DFT results

According to SevenNet-l3i5 (machine-learned potential), In<sub>2</sub>NP (space group R3m) has a volume of 20.5 Å³ per atom.
At the r2SCAN+D3(BJ) level, a sheet of ordered WS<sub>0.5</sub>Se<sub>1.5</sub> (space group C2/m) (2L) shows a cleavage energy of 0.47 J/m².
According to PBE, spinel cadmium indate has a formation energy of -1.44 eV per atom.
At the LDA level, anatase (titanium dioxide) shows a volume of 11.0 Å³ per atom. In the lab, it shows a volume of 11.37 Å³/atom (298 K, diffraction).
According to LDA, the (0001) facet of Mn<sub>3</sub>Ga intermetallic (space group P6<sub>3</sub>/mmc) (4.0 Å thin film) has a surface energy of 2.08 J/m².
At the r2SCAN level, the iron vanadium oxide FeVO<sub>3</sub> (space group R3c) shows a density of states within about 0.4 eV of the Fermi level of 0.707 states/eV per atom, a spin polarisation near the Fermi level of 17.68 % and a largest spin moment on one atom of 3.876 μB.
At the SCAN level, a neutral Ti vacancy defect in barium calcium titanium oxide BaCaTi<sub>2</sub>O<sub>6</sub> (space group Amm2) (30-atom cell, chemical potentials of the pure elements) (remark: doubtful: it includes the strain energy of another functional's geometry) shows a formation energy of 12.80 eV.
At the MACE-MPA-0 (machine-learned potential) level, PtNiGeSi (space group Pmc2<sub>1</sub>) shows a shear modulus (Hill average) of 63.34 GPa, a Young's modulus (Hill average) of 166.6 GPa, a Poisson's ratio (Hill average) of 0.316, a longitudinal speed of sound in a polycrystal of 4.802 km/s, a transverse speed of sound in a polycrystal of 2.493 km/s and an elastic Debye temperature of 341.1 K.
At the PBE level, chalcopyrite CdSnAs2 (space group I-42d) shows a lattice constant a of 6.212 Å, a lattice constant c of 12.20 Å, a density of 5.377 g/cm³, a mean distance to the nearest neighbour of 2.668 Å and a mean distance from As to its 4 nearest neighbours of 2.673 Å. As measured, it has a = 6.092 Å (chalcopyrite, X-ray diffraction) and a density of 5.72 g/cm³ (chalcopyrite).
At the PET-OMat-S (machine-learned potential) level, a neutral Ti vacancy defect (next to 6 Se) in TiSeS (space group P-3m1) (24-atom cell, chemical potentials of the pure elements) (remark: doubtful: it includes the strain energy of another functional's geometry) shows a formation energy of 5.31 eV.
According to PBE, the (10-10) facet of zirconium titanium carbide ZrTi<sub>2</sub>C<sub>3</sub> (space group P-3m1) (8.2 Å thin film) has a surface energy of 3.82 J/m².
According to optB88-vdW, the (110) surface of GaTaO4 (space group I41/amd) (4.5 Å film) has a computed smallest direct gap of 2.568 eV.
At the PBEsol level, Co2ZrSi2 (space group I4/mmm) shows a volume of 13.2 Å³ per atom.
According to PBE, Pt substituting for Ag in Ag (space group Fm-3m) (1 in 27) (remark: doubtful) has a density of states within about 0.4 eV of the Fermi level of 0.227 states/eV per atom.
According to LDA, a (110) film of lithium aluminide (LiAl) (≈11-Å-thick layer) has a work function of 4.18 eV.
At the LDA level, the (11-20) facet of ordered Cd<sub>0.5</sub>Zn<sub>0.5</sub>Te (space group P3m1) (4.4 Å thin film) (remark: doubtful: it includes the strain energy of another functional's geometry) shows a surface energy of 0.29 J/m².
At the PBE level, the (100) facet of titanium niobium oxide TiNbO<sub>4</sub> (space group I-4m2) (7.8 Å thin film) shows a mean distance to the nearest neighbour of 1.889 Å, a distance between the film's outermost nuclei of 6.234 Å and a shortest distance between two atoms of 1.801 Å.
According to PBEsol, the niobium molybdenum silicide NbMoSi<sub>4</sub> (space group Cmmm) (remark: doubtful: it includes the strain energy of another functional's geometry) has a formation energy of -0.57 eV per atom.
According to PBE, B1 holmium monosulfide has a lattice constant a of 5.577 Å, a density of 7.542 g/cm³, a mean distance to the nearest neighbour of 2.789 Å and a shortest distance between two atoms of 2.789 Å. Experiment gives it a = 5.465 Å (NaCl type).
At the PBEsol level, the (010) surface of Sc4AlInN6 (space group C2/m) (9.4 Å film) shows an electron affinity of 2.63 eV.
According to PBEsol, the (10-10) facet of silicon carbide (SiC) (space group P6<sub>3</sub>/mmc) (7.4 Å thin film) has a work function of 6.07 eV. Experimentally, SiC (phase not stated) has a work function of 3.5 eV (thermionic emission).
According to PBE+D3(BJ), WMo<sub>2</sub>S<sub>4</sub>Se<sub>2</sub> (space group Cm) has a lattice constant a of 12.42 Å, a lattice constant b of 3.198 Å, a lattice constant c of 9.618 Å, a density of 6.746 g/cm³, a mean distance to the nearest neighbour of 2.426 Å and a β of the conventional cell of 121.5 °.
According to HSE06@PBE, the (0001) facet of low quartz (silica) (5.5 Å thin film) has a computed band gap of 5.31 eV. In the lab, SiO2 (P3221) shows an optical gap of 8.5 eV (the onset of absorption, not the exciton's peak, at 80 K, by optical absorption, on a single crystal).
At the CHGNet 0.3.0 (machine-learned potential) level, the (110) facet of lead tin telluride PbSnTe<sub>2</sub> (space group P4/mmm) (12.7 Å thin film) shows a surface energy of 0.05 J/m².